Simulation summary

Calculations on BeCu2GeSe4 [I-4] with AFQMC on cohesion (with the RPA's size correction) yield an auxiliary-field QMC cohesive energy E_coh of 3.654 eV per atom and a correlation fraction of the cohesive energy (E_coh^corr/E_coh) of 46 %. With r2SCAN+rVV10, we obtain for ordered ZnTe0.8Se0.2 [P3m1] a mean atomic volume of 27.0 Å3/atom. Calculations on InSiTe3 [R-3] with rev-vdW-DF2 yield a net magnetic moment μ of 0.00 μB per atom. With DFT-r2SCAN, we obtain for MgZn2-type Fe2Sc a formation enthalpy of -0.15 eV per atom. With r2SCAN+rVV10, we obtain for Na2Pb3S4 [C2/c] a net magnetic moment μ of 0.00 μB per atom. Calculations on AuIrTh2 [R-3m] with DFT-r2SCAN yield a modulus of elasticity in shear of 12 GPa and a Young's modulus E of 35 GPa. With DFT-r2SCAN, we obtain for BeTa3B3 [Cmcm] a formation enthalpy of -0.75 eV per atom. With PBEsol+DMFT at 600 K with a fixed double counting, paramagnetic, we obtain for Ti4TbN6 [Cmcm] (remark: 4f levels left out; 4f moments left out) a paramagnetic DMFT band gap of 0.0 eV, a m*/m_DFT from DMFT of 1.12, an electronic specific heat coefficient γ per formula unit from dynamical mean-field theory of 4.7 mJ/(mol K²), a maximum root-mean-square z component of the instantaneous local moment in DMFT of 1.37 Bohr magnetons and a largest long-time local moment (z component, paramagnetic DMFT) of 0.08 Bohr magnetons. With r2SCAN+U+rVV10, we obtain for CuMn2O5 [C2/c] a density ρ of 5.50 g/cm³ and an energy above the lowest-energy combination of other phases of 83 meV per atom. Calculations on the (107) Ta2HfB4 surface [Immm] with DFT-r2SCAN yield a surface energy of 3.68 J/m². With r2SCAN+rVV10, we obtain for Be2MgH6 [C2/c] (remark: the crystal is unstable) a ΔE for H2 release of 0.21 eV per molecule. Calculations on BiSbTe2 [P3m1] with optB86b-vdW yield a mean atomic volume of 34.1 Å3/atom. Calculations on Ti4GeC2 [Cmcm] with DFT-r2SCAN yield a modulus of elasticity in shear of 118 GPa and a Young's modulus E of 292 GPa. Calculations on CsAsTeO6 [P312] with DFT-r2SCAN yield a bulk modulus K of 63 GPa. Calculations on AlSr2O3F [P4/nmm] with AFQMC on the volume (with the RPA's size correction) yield a B_AFQMC of 114 GPa, a volume from auxiliary-field quantum Monte Carlo of 13.13 Å3/atom and a relative change in cell volume on going from DFT to auxiliary-field QMC of 0.3 %. Calculations on the (11-2) surface of Al2VO5 [C2/c] with DFT-r2SCAN yield a surface energy of 1.28 J/m². With DFT-HSE06, we obtain for xenotime YPO4 [I4_1/amd] a theoretical band gap of 7.83 eV. Experiment gives it an optical gap of 8.55 eV (powder, 7 K, exciton peak in VUV luminescence excitation spectrum). With DFT-r2SCAN, we obtain for WC-type CrC [P-6m2] a bulk modulus K of 362 GPa. Calculations on GaNa2H5 [C2/c] with r2SCAN+rVV10 yield a density ρ of 2.04 g/cm³, an energy above the lowest-energy combination of other phases of 108 meV per atom and a cohesive energy of 2.22 eV per atom. Calculations on Co2MgK3F9 [P4/mmm] with r2SCAN+U yield a bulk modulus K of 81 GPa. With DFT-r2SCAN, we obtain for Ni6Th5 [Cmmm] a modulus of elasticity in shear of 22 GPa and a Young's modulus E of 61 GPa. With DFT-HSE06, we obtain for HP3-SiS2 a theoretical minimum direct band gap of 4.33 eV. With DFT-HSE06, we obtain for Al2TeSe2 [I4_1md] a theoretical band gap of 3.31 eV. With derived from G₀W₀@HSE06, we obtain for wurtzite GaP [P63mc] a ΔE_g (G₀W₀ − HSE06) of 0.31 eV.